We ran r²SCAN on B1 Cr1 F6 In1 (P1) and found that its largest local magnetic moment (spin contribution) is 3.669 μB and its median optical transition energy E_med is 6.838 eV.
We ran r²SCAN on Bi substituting for Mn in Ca2MnO3 (P-3m1) (1 in 4) and found that its largest local magnetic moment (spin contribution) is 4.514 μB.
When Cr2 O6 Re1 (P42/mnm) is calculated with PBEsol+U, the largest local magnetic moment (spin contribution) is 2.924 μB. In the lab, it shows an ordered moment of 1.63 μB (for Cr, 2 K, neutron powder diffraction).
We ran r²SCAN+rVV10 on a (11-20) slab of F6 Ir1 K1 (R-3m) (11.4 Å thick layer) and found that its largest local magnetic moment (spin contribution) is 1.055 μB.